Q: What does DFT (PBEsol) give for Mg2Pt2TiMnO8 (space group C2/m, #12)?
A: The crystallographic density D_x is 6.603 g/cc, the average nearest-neighbor distance ⟨d_NN⟩ is 1.945 Å, the lattice parameter a is 11.06 Å, the b-axis length is 5.972 Å, the cell parameter along the c axis is 5.508 Å and the lattice parameter β (conventional cell) is 112.2 deg.

Task: estimate the PBE+D3(BJ) result for Ga(Si) (4-fold site) in spinel silicon nitride (1 out of 12) (remark: doubtful: it includes the strain energy of another functional's geometry).
Answer: substitutional energy 3.33 eV

Task: estimate the DFT (PBE) result for the (010) surface of ordered TiSi0.5Ge0.5 (space group C2/m, #12) (5.5 Å thick film).
Answer: vacuum work function 4.04 eV

Task: estimate the rev-vdW-DF2 result for a neutral Ge-on-Te antisite (next to 3 Sc) in Ge2Sc2Te5 (space group P-3m1) (36-atom cell, from the pure elements).
Answer: energy of formation 3.09 eV

Task: estimate the hybrid DFT (HSE06) result for Ruddlesden–Popper Cs2CdCl4 (space group I4/mmm).
Answer: calculated minimum vertical band gap 4.875 eV

Q: What does DFT (PBEsol) give for NiAs-type platinum monobismuthide (space group P6_3/mmc, #194)?
A: The lattice parameter a is 4.363 Å and the cell parameter along the c axis is 5.483 Å.
Experimentally, it has a = 4.314, c = 5.493 Å (295 K, powder X-ray diffraction).

Task: estimate the DFT (PBE) result for the (010) surface of VTaO4 (space group Cmmm, #65) (13.5 Å thick film).
Answer: vacuum work function 4.83 eV

Task: estimate the r²SCAN+D4 result for a neutral Ag interstitial in AgAl (space group R-3m) (32-atom cell, Ag-rich) (remark: doubtful: it includes the strain energy of another functional's geometry).
Answer: energy of formation 2.68 eV

Q: What does r²SCAN+D3(BJ) give for Cd4Zn4SbSe5Te2 (space group P1, #1) (dopants close together) (remark: doubtful: it includes the strain energy of another functional's geometry)?
A: The pair interaction energy E_int (negative values indicate attraction) is -1.135 eV.

Task: estimate the DFT (r2SCAN) result for Au2AgPd (space group P-6m2, #187).
Answer: density of states within about 0.2 eV of the Fermi energy 0.373 states/eV per atom and average v_F 8.445 10⁵ m/s

Task: estimate the rSCAN result for Pb(In) (site 5 of 5) in ordered InAs0.6Sb0.4 (space group R3m, #160) (6.67% Pb substitution).
Answer: calculated highest occupied to lowest unoccupied eigenvalue gap 0.000 eV

Q: What does DFT (PBE) give for ordered Cd0.75Hg0.25Se (space group P-43m, #215)?
A: The Θ_D (elastic) is 167.1 K.

Q: What does DFT (PBEsol) give for C54 titanium digermanide (remark: doubtful: it includes the strain energy of another functional's geometry)?
A: The formation energy from the elements is -0.52 eV/atom.

Q: What does DFT (r2SCAN) give for ordered Cs2Sn0.5Ge0.5Cl6 (space group R-3m, #166)?
A: The formation energy from the elements is -1.73 eV/atom.

Q: What does MACE-MPA-0 (machine-learned potential) give for C(i)^× in TiWAl6 (space group P4/mmm, #123) (32-atom simulation cell, with respect to the elemental phases)?
A: The energy of formation is 1.16 eV.

Q: What does revPBE+D3(BJ) give for the (110) surface of ordered SnS1.5Te0.5 (space group Imm2, #44) (10.9 Å thick film) (remark: doubtful: it includes the strain energy of another functional's geometry)?
A: The surface energy σ is 0.50 J m⁻².